First-principles data

Formula  Symmetry  expt.  Functional  Result
copper aluminate spinel  -  a = 8.079 Å (spinel, single crystal, synthetic, single-crystal XRD)  B3LYP  a-axis length 8.137 Å
cubic silicon pyrophosphate  #205  a = 7.46 Å (cubic high-temperature form, X-ray powder diffraction)  r²SCAN+D3  a-axis length 7.639 Å
FeSi-type cobalt monosilicide  -  a = 4.438 Å (cubic chiral CoSi (B20))  optB86b-vdW  a-axis length 4.416 Å
C15 Co<sub>2</sub>Zr  -  a = 6.954 Å (MgCu2 type (C15), X-ray diffraction)  rev-vdW-DF2  a-axis length 6.854 Å
inverse spinel magnesium indium sulfide  #74  -  BEEF-vdW  a-axis length 7.751 Å; lattice parameter b 7.673 Å; cell parameter along the c axis 10.851 Å
euclase (AlBeHO<sub>5</sub>Si)  -  c = 4.633 Å (euclase, monoclinic, single crystal, 300 K, P21/a setting, single-crystal XRD, on the paper's own axes)  BEEF-vdW  a-axis length 4.690 Å; lattice parameter b 14.507 Å; cell parameter along the c axis 4.832 Å; beta 100.43 deg
cattierite (cobalt disulfide)  -  a = 5.53 Å (cP12)  r²SCAN-L  a-axis length 5.544 Å
Na  Im-3m  a = 4.291 Å (cI2)  PBEsol  a-axis length 4.171 Å
Sr(OH)2  Pnma  -  rev-vdW-DF2  a-axis length 9.863 Å; lattice parameter b 3.909 Å; cell parameter along the c axis 6.027 Å
orthorhombic platinum monogermanide  -  a = 5.75, b = 3.72, c = 6.11 Å (powder, X-ray diffraction, on the paper's own axes)  BEEF-vdW  a-axis length 5.885 Å; lattice parameter b 3.758 Å; cell parameter along the c axis 6.226 Å
zinc aluminate spinel  -  a = 8.085 Å (gahnite, spinel, 299 K, X-ray diffraction)  LAK  a-axis length 8.125 Å
cesium mercury tin selenide (Cs<sub>2</sub>HgSn<sub>3</sub>Se<sub>8</sub>)  #19  a = 7.92, b = 12.666, c = 18.538 Å (293 K, diffraction, on the paper's own axes)  PBE  a-axis length 8.181 Å; lattice parameter b 13.663 Å; cell parameter along the c axis 18.950 Å
BaSm2Ti4O12  Pm  -  PBE0  a-axis length 12.142 Å; lattice parameter b 7.598 Å; cell parameter along the c axis 22.492 Å; beta 90.40 deg
L21 GaHfPd<sub>2</sub>  -  -  HSEsol  a-axis length 6.329 Å
Ti<sub>2</sub>Ga intermetallic  #194  a = 4.514 Å (B8_2 (Ni2In type))  revPBE+D3  a-axis length 4.434 Å; cell parameter along the c axis 5.332 Å
xenotime-type scandium phosphate  -  a = 6.571, c = 5.789 Å (xenotime (zircon-type) tetragonal, 300 K, powder XRD)  LDA  a-axis length 6.503 Å; cell parameter along the c axis 5.736 Å